Computed values

Al1 H3 (R-3c) by HSE06 => calculated min. direct gap 3.64 eV; vs measured: optical gap = 3.72 eV (powder, UV-vis diffuse reflectance absorption edge)
Heusler Ni2NbSn by B3LYP => unit-cell edge length a 6.215 Å; vs measured: a = 6.157 Å (experimental value quoted from Waki et al.)